crystal  symmetry  system  method  ΔE_f [eV/atom]  measured
Nb5Te2S2  C2/m  -  r2SCAN+rVV10  -0.77  -
TbNi₄In  F4̄3m, #216  -  r2SCAN meta-GGA  -0.38  -
LuPt₂Si₂  Fmmm, #69  -  r2SCAN meta-GGA  -1.03  -
ThCo₂GeSi  I4mm, #107  -  r2SCAN meta-GGA  -0.65  -
Tl₂HgSnS₄  I4̄2m, #121  -  r2SCAN+rVV10  -0.43  -
CsPt₂P₂  I4/mmm, #139  -  r2SCAN+rVV10  -0.55  -
ordered Hg₀.₄Cd₀.₆Cl₂  R3̄m, #166  -  r2SCAN+rVV10  -1.18  -
DyFeSi  P4/nmm  -  r2SCAN meta-GGA  -0.56  -
Zn2NI  Pnma  -  r2SCAN+rVV10  -0.36  -
TbAlCH  R3̄m, #166  -  r2SCAN meta-GGA  -0.57  -
Ba₂YFeO₆  Fm3̄m, #225  -  r2SCAN meta-GGA  -2.74  -
ScInO3  R-3  -  r2SCAN meta-GGA  -2.82  -
ordered Ta₂Se₀.₅S₀.₅  P4mm, #99  -  rev-vdW-DF2  -0.54  -
BaAgSeF  Cmme, #67  -  r2SCAN meta-GGA  -2.26  -
Al2TeS2  Cc  -  r2SCAN+rVV10  -0.95  -
Nb4PtSiSb2  I4/mcm  -  r2SCAN meta-GGA  -0.43  -
ordered GaSe₀.₅S₀.₅  P3̄m1, #164  -  r2SCAN+D4  -0.72  -
La2GdGaO6  Cmc21  -  r2SCAN meta-GGA  -3.34  -
Ni₂ZrSi  Fm3̄m, #225  -  DFT (PBE)  -0.58  -
CuP3  I-42d  -  HSE06 hybrid DFT  -0.09  -
Ta2In2C  R-3m  -  r2SCAN meta-GGA  -0.31  -
K₂PdAs₂  Cmcm, #63  -  r2SCAN meta-GGA  -0.63  -
Ca₂RuH₆  Fm3̄m, #225  -  r2SCAN meta-GGA  -0.71  -
Sr2PtH2  P-3m1  -  r2SCAN meta-GGA  -0.64  -
SrCuSb  P6₃/mmc, #194  -  r2SCAN+rVV10  -0.83  -
RaBa₃Cu₂Si₂  Pmmn, #59  treated as non-magnetic  r2SCAN meta-GGA  -0.27  -
Li₃Ba₄AgP₂  R3m, #160  -  r2SCAN meta-GGA  -0.68  -
CsCl-type lanthanum monotelluride  -  -  DFT (PBE)  -1.46  LaTe (Fm-3m): formation enthalpy -279.2 kJ/mol, or -1.447 eV/atom (298 K, Knudsen effusion mass spectrometry)
Nb3Ru2CuSn3  Imm2  -  r2SCAN meta-GGA  -0.23  -
Sr₂MgO₂Cl₂  I4/mmm, #139  -  r2SCAN meta-GGA  -2.92  -
K₂CoIrS₄  P2/m, #10  -  r2SCAN+rVV10  -0.85  -
S-MgCuAl₂  -  -  r2SCAN meta-GGA  -0.19  formation enthalpy -63.3 kJ/mol